Benchmark for C2H8AgN2O4Re (P-1)

Volume: lab: 10.48 Å³/atom (100 K, diffraction) | calculated: r²SCAN+rVV10 10.05 Å³/atom